{"compound": "SrLaI5", "space_group": "P2_1/m, #11", "method": "r²SCAN+rVV10", "V/N [A^3/atom]": 42.5}
{"compound": "Ba2CrO4", "space_group": "Pnma, #62", "measured": "Ba2CrO4 (Pna21): volume = 16.76 Å³/atom (diffraction)", "method": "r²SCAN+U", "V/N [A^3/atom]": 16.9}
{"compound": "MnZrTaO6", "space_group": "P4_2nm, #102", "method": "r²SCAN+U", "V/N [A^3/atom]": 11.8}
{"compound": "LaCo8P5", "space_group": "Pmmn", "measured": "volume = 12.60 Å³/atom (diffraction)", "method": "DFT (r2SCAN)", "V/N [A^3/atom]": 12.2}
{"compound": "Sr2Pt3Al5", "space_group": "Ibam, #72", "method": "DFT (r2SCAN)", "V/N [A^3/atom]": 19.8}
{"compound": "Th3Ni3Sn4", "space_group": "I-43d, #220", "method": "DFT (r2SCAN)", "V/N [A^3/atom]": 22.5}
{"compound": "C6H16N2O6P2Pb", "space_group": "C2/c", "measured": "volume = 9.24 Å³/atom (100 K, diffraction)", "method": "r²SCAN+rVV10", "V/N [A^3/atom]": 9.1}
{"compound": "C15H15CuN2O6P", "space_group": "P-1, #2", "method": "r²SCAN+rVV10", "V/N [A^3/atom]": 9.5}